First-principles data

DFT (LDA) run on GaScAl2O6 (R3), -2.25% biaxial strain in the (0001) plane, other dimensions held finished: electron band mass = 0.51 m0
DFT-PBEsol run on ordered Hf0.5Zr0.5SnSe4 (C2), ε_biax = -1% in the (010) plane finished: a-axis length = 8.073 Å, b = 11.00 Å, c lattice constant = 8.075 Å, calculated density = 5.277 g/cm3, ⟨d_NN⟩ = 2.529 Å, shortest Sn–neighbor distance in the first coordination shell = 2.551 Å
DFT-PBEsol run on PdTe2 (P-3m1) (remark: without LO-TO splitting) finished: highest-frequency Γ mode without LO–TO splitting = 185 cm^-1
MACE-MPA-0 (machine-learned potential) run on ordered In0.25Ga0.25Sc0.5N (P3m1), P3m1 atomic arrangement with 40% mixed pairs finished: mean atomic volume = 14.2 Å³ per atom
MACE-MPA-0 (machine-learned potential) run on Fe2PtPd3Ni6 (Pmm2) finished: B_0 = 191 GPa
DFT (LDA) run on tin lead telluride SnPbTe2 (Pmn21) finished: calculated minimum direct band gap = 0.318 eV
DFT-PBE run on GeSi5 (C2/m), -0.5% uniaxial deformation along [001] finished: energy difference ΔE with respect to the unstrained lattice = 0.316 meV/atom, uniaxial stress (+ tensile, − compressive) = -0.969 GPa
DFT (LDA) run on InGaS2 (P-6m2), +1.5% biaxial strain in the (0001) plane finished: energy difference ΔE with respect to the unstrained lattice = 3.573 meV/atom, average of the two in-plane principal stresses (tension taken as positive) = 1.667 GPa
DFT-PBEsol run on CaNiGeH (P4/nmm), +0.5% biaxial strain in the (100) plane finished: mean atomic volume = 14.8 Å³ per atom [lab value: unstrained CaNiGeH (P4/nmm): volume 15.56 Å³/atom (diffraction)]
DFT (LDA) run on Nb2CN (R-3m) finished: electronic DOS in a window of about ±0.2 eV centered on the Fermi energy = 0.435 states/eV per atom
DFT-r2SCAN run on Eu-Mg-Bi compound EuMg2Bi2 (P-3m1), ε_biax = +0.8% in the (0001) plane finished: electronic DOS in a window of about ±0.2 eV centered on the Fermi energy = 0.507 states/eV per atom, spin polarization near the Fermi level = 99.48 %, maximum spin magnetic moment on a single atom = 6.592 Bohr magnetons
DFT-PBE run on Ti3Co3GeSi2 (P-62m), +1% uniaxial strain along [1-100] finished: a-axis length = 6.089 Å, c lattice constant = 3.758 Å, calculated density = 6.219 g/cm3, ⟨d_NN⟩ = 2.420 Å, shortest Ge–neighbor distance in the first coordination shell = 2.410 Å, distance from Ge to its farthest first-shell neighbor = 2.677 Å
SevenNet-0 (machine-learned potential) run on cobalt nickel silicide Co2NiSi6 (P-3m1), -3.6% (0001) biaxial strain, out-of-plane dimension fixed finished: lowest ω_opt(Γ) (< 0 if imaginary) = 66.84 cm^-1
PBE+D3(BJ) run on S9SeSn4V (P3m1), ε_biax = +2.4% in the (0001) plane finished: a-axis length = 3.695 Å, c lattice constant = 28.08 Å, calculated density = 4.466 g/cm3, ⟨d_NN⟩ = 2.567 Å, shortest V–neighbor distance in the first coordination shell = 2.415 Å, distance from V to its farthest first-shell neighbor = 2.591 Å
DFT-PBEsol run on zirconium oxide ZrO2 (Pca21), -1.5% (001) biaxial strain, out-of-plane dimension fixed finished: ⟨d_NN⟩ = 2.052 Å, shortest Zr–neighbor distance in the first coordination shell = 2.021 Å, distance from Zr to its farthest first-shell neighbor = 2.219 Å
DFT-r2SCAN run on ordered AlP0.25As0.5Sb0.25 (P3m1), using the Ga4PAs2Sb cell parameters finished: B_0 = 75 GPa